According to MACE-MPA-0 (machine-learned potential), ZnV2O4 [I41/amd] has a volume of 11.2 Å³/atom. Measurements on ZnV2O4 (Fd-3m) find a volume of 10.62 Å³/atom (diffraction).
At the WC level, CoNi2Al3 [P4/mmm] (with the lattice vectors of CoNi2Ga3) shows a density of states within about 0.2 eV of the Fermi level of 0.463 states/eV per atom.
At the optB88-vdW level, CrFeH [Pmma] shows a density of states within about 0.2 eV of the Fermi level of 0.814 states/eV per atom.
According to PBEsol, WMo2Pt2 [I4mm] has a density of states within about 0.2 eV of the Fermi level of 0.555 states/eV per atom.
According to SevenNet-0 (machine-learned potential), Ag5Pt5Sn2 [Pmmm] has a shear modulus (Hill average) of 20.27 GPa, a Young's modulus (Hill average) of 57.58 GPa, a Poisson's ratio (Hill average) of 0.420, a longitudinal speed of sound in a polycrystal of 3.265 km/s, a transverse speed of sound in a polycrystal of 1.212 km/s and an elastic Debye temperature of 157.6 K.
According to PBEsol, Sr2Cu2BiSb [P-4m2] (remark: without LO-TO splitting) has a top optical phonon of 160 cm-1.
According to HSE06, monoclinic Ga2S3 [Cc] has a lattice constant a of 11.32 Å, a lattice constant b of 6.484 Å, a lattice constant c of 7.063 Å, a density of 3.529 g/cm³, a mean distance to the nearest neighbour of 2.246 Å and a β of the conventional cell of 121.2 °. Experiment gives Ga2S3 (Cc) a = 11.127, b = 6.412, c = 7.038 Å (monoclinic alpha'-Ga2S3, 300 K, powder XRD, on the paper's own axes) and a density of 3.7 g/cm³ (monoclinic, 298 K).
According to r2SCAN+D3(BJ), C6H6In2F2O4 [P-1] (pressure: 0.5 GPa) has a calculated smallest direct gap of 3.538 eV.
According to PET-OMat-S (machine-learned potential), Ti2ZnN [P63/mmc] has an elastic constant C44 of 69.33 GPa, a Poisson's ratio (Hill average) of 0.239, a longitudinal speed of sound in a polycrystal of 6.460 km/s, a transverse speed of sound in a polycrystal of 3.785 km/s and an elastic Debye temperature of 527.9 K.
According to LDA, Mg3CdPbSeTe4 [Cm] (remark: doubtful: it includes the strain energy of another functional's geometry) has an energy of formation of -0.62 eV/atom.
At the PBEsol level, Nb6V [C2/m] shows a volume of 16.9 Å³/atom.
According to HSE06, Cr3Ge [Fm-3m] has a calculated band gap of 0.00 eV. Experiment gives Cr3Ge (A15, Pm-3n) a band gap of 0 eV (a metal, no gap).
At the HSE06 level, Cr4Cd2CAs [P-3m1] (remark: not the ground state; doubtful) shows a volume of 13.3 Å³/atom.
At the MACE-MPA-0 (machine-learned potential) level, Zr2FeIn3 [P6_3/mmc] (remark: not the ground state) shows an elastic constant C44 of 56.04 GPa, a Poisson's ratio (Hill average) of 0.270, a longitudinal speed of sound in a polycrystal of 4.356 km/s, a transverse speed of sound in a polycrystal of 2.446 km/s and an elastic Debye temperature of 297.1 K.
At the vdW-DF-C09 level, r-BN [R3m] shows a calculated band gap of 4.06 eV. Measurements on BN (R3m) find an optical gap of 5.95 eV (3-layer polytype, 8 K, micro-photoluminescence).
According to r²SCAN, Y2ZrIr3 [P4/mmm] has a density of states within about 0.2 eV of the Fermi level of 0.441 states/eV per atom.
According to HSE06, Ti2TaCo [Ama2] has a density of states within about 0.2 eV of the Fermi level of 0.588 states/eV per atom.
According to MVS, MnPt [Pmma] has a net moment of 0.00 μB/atom.
At the PET-OMat-S (machine-learned potential) level, RbPbCl3 [R-3] shows an energy of formation of -1.68 eV/atom.
According to HSE06, ordered Ba3Mg0.5Hg0.5 [I4/mmm] has a calculated band gap of 0.00 eV.
At the optB88-vdW level, Ga4P3Bi [I-42m] shows a volume of 23.9 Å³/atom.
At the SevenNet-l3i5 (machine-learned potential) level, SrNiSi2 [Cmcm] shows a volume of 18.5 Å³/atom.
According to LDA, Ti4VN4 [I4/m] (remark: doubtful: it includes the strain energy of another functional's geometry) has an energy of formation of -2.00 eV/atom.
According to r²SCAN, PdFeOTe [Pmmn] (up-up-down-down magnetic structure) (remark: doubtful) has an energy relative to the parallel start of 32.54 meV per Fe atom.
According to mTASK, C4H8N2S2 [C2/c] has a calculated band gap of 5.46 eV.
According to r²SCAN, Mo4CrMn3 [P4/mmm] (under biaxial strain of +1% in the (001) plane) (remark: doubtful) has a strain normal to the (001) plane of -1.158 %.
According to SG4, cubic SrSnO3 [Pm-3m] (+3% biaxial strain in the (111) plane, other dimensions held) has an energy relative to the unstrained cell of 24.56 meV/atom and a mean in-plane stress, positive in tension of 9.443 GPa.
At the rSCAN level, NiAu6 [R-3m] shows a density of states within about 0.2 eV of the Fermi level of 0.397 states/eV per atom.
According to r²SCAN, Fe6Cu3PdNi2 [P4/mmm] has an energy of formation of 0.03 eV/atom.
According to rigid-ion Morse (force field), BaSrZr2O6 [Amm2] (under biaxial strain of -2% in the (100) plane) has a volume of 14.1 Å³/atom.
According to PBEsol, Sb3NbO7 [C222_1] has a density of 6.162 g/cm³, a mean distance to the nearest neighbour of 2.064 Å, a lattice constant a of 7.657 Å, a lattice constant b of 10.72 Å, a lattice constant c of 7.487 Å and a mean distance from the Sb site to its first shell of neighbours of 2.397 Å.
At the r²SCAN level, Ca2IrZnC [P4/mmm] shows a density of states within about 0.2 eV of the Fermi level of 0.425 states/eV per atom.